Formula, Space group, lab value, Method, Result
BaAu2Sn2, I4/mmm, "BaAu2Sn2 (P4/nmm): volume 25.76 Å³/atom (273 K, diffraction)", r2SCAN, atomic volume 26.8 Å^3/atom
orthorhombic FrHoCdSe3, #63, -, r2SCAN+rVV10, electron effective mass 0.26 mₑ
orthorhombic C3H6KO7P, #19, -, r2SCAN+rVV10, mean Bader charge on potassium atoms 0.90 e; mean Bader charge on hydrogen atoms 0.37 e; mean Bader charge on carbon atoms 0.90 e; mean Bader charge on phosphorus atoms 3.86 e; mean Bader charge on oxygen atoms -1.38 e
orthorhombic Bi3AsS6, #36, -, r2SCAN+rVV10, n-type DOS effective mass 2.5 mₑ; CB effective density of states at 300 K 1e+20 cm^-3; energy separation between the two lowest conduction bands 0.00 eV; effective mass of a hole (m*h) 1.4 mₑ; hole DOS effective mass 5.1 mₑ; Nv at 300 K 2.8e+20 cm^-3
orthorhombic CaY2Al, #71, -, r2SCAN, atomic volume 29.9 Å^3/atom
orthorhombic PrNi12B6, #36, -, r2SCAN, bare plasma frequency ωpl 2.37 eV; rms Fermi velocity ⟨v_F²⟩^(1/2) 2.16 ×10⁵ m/s; ρλ 21.0 ×10⁻¹⁶ Ω m²; smallest intraband plasma frequency 1.51 eV; highest plasma frequency ωp in any direction 3.06 eV; ρλ along the most favorable axis 14.2 ×10⁻¹⁶ Ω m²
tetragonal Sc4BiSb2, #122, -, r2SCAN, magnitude of the Bi quadrupole coupling constant 109 MHz; frequency of the uppermost Bi NQR line 18.2 MHz; electric field gradient Vzz at Sb 4.28 ×10²¹ V/m²; antimony electric field gradient (EFG) asymmetry parameter 0.54; magnitude of the Sb quadrupole coupling constant 56.1 MHz; frequency of the uppermost Sb NQR line 16.0 MHz
tetragonal LaNiRuSi2, #119, -, r2SCAN, mean Bader charge on lanthanum atoms 1.52 e; mean Bader charge on nickel atoms -0.39 e; mean Bader charge on ruthenium atoms -1.11 e; mean Bader charge on silicon atoms -0.01 e
epsilon-Mn4N, -, "formation enthalpy -30 kcal/mol, or -0.26 eV/atom (298 K)", r2SCAN, E_f -0.31 eV/atom
monoclinic Ca3MgSi2O8, #15, -, r2SCAN, shortest Si–O bond length 1.60 Å; shortest Mg–O bond length 2.03 Å; shortest Ca–O bond length 2.23 Å
Ag2AuNpO6, C2/m, -, r2SCAN shifted to the HSE06 gap, zero-frequency electronic refractive index 2.69; high-frequency dielectric constant ε∞ 7.26; n(589 nm) 3.00; long-wavelength Δn 0.289; Δn at 589 nm 0.251; direct absorption edge (α = 1 μm⁻¹) 1.61 eV
rhombohedral K4ZnF6, #167, -, r2SCAN shifted to the HSE06 gap, zero-frequency electronic refractive index 1.42; high-frequency dielectric constant ε∞ 2.01; n(589 nm) 1.42; long-wavelength Δn 0.005; Δn at 589 nm 0.005; V-number 100